First-principles data

MACE-MPA-0 (machine-learned potential) gives orthorhombic CaPb$_5$SnGeO$_2$ (space group Amm2) a lowest optical phonon frequency at Γ (imaginary shown as negative) of -138.2 1/cm. WC predicts that TiMoN2 (space group P4/mmm) (on the lattice of TiNbN2) has a calculated band-gap energy of 0.00 eV. DFT (r2SCAN) predicts that monoclinic HfTi$_6$N$_7$ (space group C2/m) (-0.8% [001] uniaxial strain) has a distance from N to its farthest first-shell neighbor of 2.205 angstrom and a strain averaged over the two transverse directions of 0.204 %. In the lab, MoSSe (P3m1) shows a band gap of 1.96 eV (film, 1 layer, 13 K, scanning tunnelling spectroscopy). PBE0@PBE gives MoSSe (space group P-3m1) (P-3m1 order with 10% unlike pairs) a calculated band-gap energy of 1.67 eV. PET-OMat-S (machine-learned potential) gives tetragonal MnHgS$_2$ (space group P$\bar{4}$m2) (remark: not the ground state) a bulk elastic modulus of 54 GPa. rev-vdW-DF2 gives monoclinic SnTiMoTe$_6$ (space group Cm) (-1% (001) biaxial strain) a distance from Sn to its farthest first-shell neighbor of 3.026 angstrom and an out-of-plane strain normal to (001) of 0.418 %. In experiments on unstrained CsNbWO6 (alloy, Fd-3m), the band gap is 3.5 eV (diffuse reflectance). DFT (LDA) predicts that orthorhombic CsNbWO$_6$ (space group Imma) (+4.5% (100) biaxial strain) has a calculated band-gap energy of 2.51 eV. MACE-MPA-0 (machine-learned potential) predicts that rhombohedral InSn (space group R$\bar{3}$m) has a mean atomic volume of 27.4 Å3/atom. In experiments on GeS (Pnma), the smallest direct gap is 1.6 eV (single crystal, room-temperature absorption). DFT (LDA) gives orthorhombic germanium monosulfide (space group Pnma) a calculated smallest valence-to-conduction band gap at the same k-point of 0.995 eV. DFT (PBEsol) gives orthorhombic La-123 (space group Pmmm) (remark: doubtful) a density of states within about 0.4 eV of the Fermi energy of 0.355 states/eV per atom. DFT (r2SCAN) gives cubic Rb$_2$KAsF$_6$ (space group Fm$\bar{3}$m) (remark: doubtful) a CBM effective mass of 1.31 mₑ. SevenNet-l3i5 (machine-learned potential) predicts that orthorhombic ordered Hf$_{0.5}$Zr$_{0.5}$O$_2$ (space group Cmmm) (-2% (001) biaxial strain) has a mean atomic volume of 12.7 Å3/atom. DFT (PBE) predicts that Pb2HfRuO6 (space group P4/mmm) (at 9 GPa) has a relative volume change of -4.971 %. HSE06@PBE predicts that a two-dimensional crystal of SnGeSeTe (remark: doubtful) has an E$_{vac}$ − E$_{CBM}$ of 3.18 eV. DFT (PBE) gives PbRuO3 (space group Pm-3m) a mean atomic volume of 12.7 Å3/atom. PBE+D4 predicts that monoclinic Li$_2$GaAlO$_4$ (space group Pc) has a calculated band-gap energy of 4.02 eV.